Simulation summary

LiBr [P63/mmc], -3% biaxial strain in the (10-10) plane / GLLB-SC / calculated energy gap: 8.36 eV; vs experiment: unstrained LiBr (rock salt, Fm-3m): band gap = 7.6 eV (mostly low-temperature values)
TiNiSi2 [P4/mmm], +1% biaxial strain in the (001) plane / PET-OMat-S (machine-learned potential) / mean atomic volume: 12.9 A^3/atom
YAgSi [P-62m, hexagonal] / DFT-PBE / mean atomic volume: 20.2 A^3/atom
AlSb / DFT-PBEsol / bulk modulus: 54 GPa; vs experiment: bulk modulus = 59.2 GPa (298 K, adiabatic)
InS, 2D sheet / DFT-PBE / calculated Eg (direct): 2.095 eV
VBN2 [P-6m2, hexagonal] / rVV10 (remark: not the ground state) / theoretical density: 3.111 g cm⁻³ / mean nearest-neighbour distance: 1.716 Å / a: 2.972 Å / average distance from the V site to its 3 nearest neighbors: 1.716 Å
BiTaSe4 [Cmmm, orthorhombic] / AM05 / mean atomic volume: 28.2 A^3/atom
bcc Fe, -3.6% uniaxial strain along [001] / WC / magnetic moment per atom: 2.05 μB per atom; vs experiment: unstrained Fe (Im-3m): saturation moment per atom = 2.216 μB (extrapolated to 0 K)
AuZnP3 [C2/m] / DFT-PBEsol / electronic DOS in a window of about ±0.2 eV centered on the Fermi energy: 0.246 states/eV per atom
ReSSe [R3m] / DFT-PBE (remark: doubtful: it includes the strain energy of another functional's geometry) / formation energy: -0.17 eV per atom
GaS [R-3m], -2% uniaxial strain along [1-100] / rev-vdW-DF2 / calculated energy gap: 1.43 eV; vs experiment: GaS (3-layer polytype, R-3m): band gap = 2.55 eV (film, room-temperature photoluminescence)
In2GaAl4P7 [Imm2, orthorhombic] / DFT (LDA) (remark: doubtful) / conduction-band effective mass: 0.38 mₑ
AlTaO4 [Cmmm, orthorhombic] / DFT-PBE / calculated energy gap: 1.86 eV
GeSe, 2D sheet / DFT (LDA) / formation energy: -0.11 eV per atom
TiTe [F-43m, cubic] / SevenNet-0 (machine-learned potential) / energy per atom referenced to the NiAs-type structure: 625.7 meV atom⁻¹
gamma-P3N5, -3.6% uniaxial strain along [001] / DFT-PBEsol / E_strained − E_unstrained: 7.445 meV atom⁻¹ / applied uniaxial stress (σ > 0 for tension): -7.063 GPa
Na4Mg2SeS3 [Fmm2, orthorhombic], +3% uniaxial strain along [010] / PBE0@PBE / calculated energy gap: 4.23 eV
BaCaRe2H18 [P-3m1, trigonal], +1.2% uniaxial strain along [0001] / DFT-PBE / avg. transverse strain εT: -0.352 %
SrSnS3 [Pnma], +4.5% uniaxial strain along [100], other dimensions held / DFT-PBE / directional harmonic mean hole mass ⟨1/mh*⟩⁻¹: 0.829 mₑ
GaAlSb2 [Cm] / RPBE+D3 / calculated Eg (direct): 0.644 eV
SnSi5Ge6 [Pmm2], -0.75% uniaxial strain along [010] / PBE0@PBE (remark: doubtful: the step to a band edge, which was taken from another method's bands, may not hold here) / calculated energy gap: 1.42 eV
Ba4Zr3TiO12 [P4/mmm, tetragonal] / DFT-PBE / calculated Eg (direct): 2.055 eV
In4GaAl2P7 [R3m, rhombohedral], at 1 GPa / DFT-PBEsol / directional harmonic mean hole mass ⟨1/mh*⟩⁻¹: 0.231 mₑ
In2AlPAs2 [Imm2, orthorhombic] / DFT (r2SCAN) / calculated energy gap: 1.05 eV